{"formula": "HfTiAg", "sg": "No. 107", "case": "-0.5% biaxial strain in the (100) plane", "xc": "PET-MAD-S 1.6 (machine-learned potential)", "volume [Å³ per atom]": 18.7}
{"formula": "PbTiO3", "sg": "No. 99", "xc": "PBE0", "theoretical smallest direct gap [eV]": 3.910}
{"formula": "YCr6Ge6", "sg": "No. 191", "case": "+0.5% uniaxial strain along [0001]", "xc": "PBEsol", "lattice constant a [Å]": 5.033, "lattice constant c [Å]": 8.265, "density [g/cm³]": 7.662, "mean distance to the nearest neighbour [Å]": 2.551, "shortest distance from Ge to its first shell of neighbours [Å]": 2.524, "longest distance from Ge to its first shell of neighbours [Å]": 3.173, "measured": "unstrained YCr6Ge6 (HfFe6Ge6-type, P6/mmm): a = 5.169, c = 8.279 Å (powder X-ray diffraction)"}
{"formula": "1T-TaSe2", "sg": "P-3m1", "case": "-1% biaxial strain in the (0001) plane", "xc": "LDA", "density of states within about 0.2 eV of the Fermi level [states/eV per atom]": 0.456, "mean Fermi velocity [10⁵ m/s]": 6.214, "energy relative to the unstrained cell [meV/atom]": 2.395, "mean in-plane stress, positive in tension [GPa]": -1.845}